According to r²SCAN, Li4ScRhSn2 (R3m, No. 160) has a B0 of 58 GPa.
At the r²SCAN level, Ti2MoN3 (P-62m, No. 189) shows a B0 of 311 GPa.
According to r²SCAN, Mo4CuB3 (I4/mcm, No. 140) (NSP calculation) has a B0 of 298 GPa.
At the r²SCAN level, TaBeB (Pnma, No. 62) shows a B0 of 240 GPa.
At the r²SCAN level, ThZrMn4 (Cmc2_1, No. 36) shows a B0 of 64 GPa.
According to r²SCAN, NbVC2 (I4_1/amd, No. 141) has a B0 of 287 GPa.
According to r²SCAN, Pd2Sb (Pnma, No. 62) has a B0 of 126 GPa.
At the r²SCAN level, TiCrB2 (Pmc2_1, No. 26) shows a B0 of 260 GPa.
According to r²SCAN, Lu2YMg3 (P4/mmm, No. 123) has a B0 of 47 GPa.
At the r²SCAN level, CrBe2C2 (P6_3/mmc, No. 194) shows a B0 of 207 GPa.
At the r2SCAN+rVV10 level, BaGdCuTe3 (Cmcm, No. 63) shows a B0 of 41 GPa.
According to GGA-PBE, Be3SiB2 (I-42d, No. 122) has a B0 of 160 GPa.
According to r²SCAN, rock-salt LaP (Fm-3m, No. 225) has a B0 of 76 GPa. Measurements on it find a bulk modulus of 67 GPa.
According to r²SCAN, CuAu-ordered CuAlS2 has a B0 of 90 GPa. Experimentally, CuAlS2 (chalcopyrite, I-42d) has a bulk modulus of 99 GPa.
At the r2SCAN+rVV10 level, RbBe2CN3 (C2/c) shows a B0 of 76 GPa.
At the r²SCAN level, Yb3AsN (Pm-3m, No. 221) shows a B0 of 74 GPa.
At the r2SCAN+U level, FeTaO4 (Cmmm, No. 65) shows a B0 of 213 GPa.
According to GGA-PBE, NbFeAs (Pnma, No. 62) has a B0 of 216 GPa.
According to r²SCAN, Os6GaB3 (P-6m2, No. 187) has a B0 of 343 GPa.
At the r2SCAN+rVV10 level, KNd(SO4)2 (P-1) shows a B0 of 58 GPa.
At the r²SCAN level, filled Re3B-type V3PN shows a B0 of 248 GPa.
At the r²SCAN level, NaRh6Zn4Sn (I4/mmm, No. 139) shows a B0 of 169 GPa.
At the GGA-PBE level, Cr6CSb2N (Fm-3m, No. 225) (NSP calculation) shows a B0 of 222 GPa.
According to r2SCAN+rVV10, K7Si3C32F21 (P1, No. 1) has a B0 of 65 GPa.
According to r²SCAN, SiPN3 (P2_1, No. 4) has a B0 of 147 GPa.
According to r2SCAN+rVV10, RbBiCo2O6 (Cmcm) (no spin) has a B0 of 66 GPa.
At the r²SCAN level, AlF3 (Fd-3m, No. 227) shows a B0 of 83 GPa. As measured, AlF3 (R-3c) has a bulk modulus of 53.06 GPa (powder, 295 K, diamond-anvil X-ray diffraction).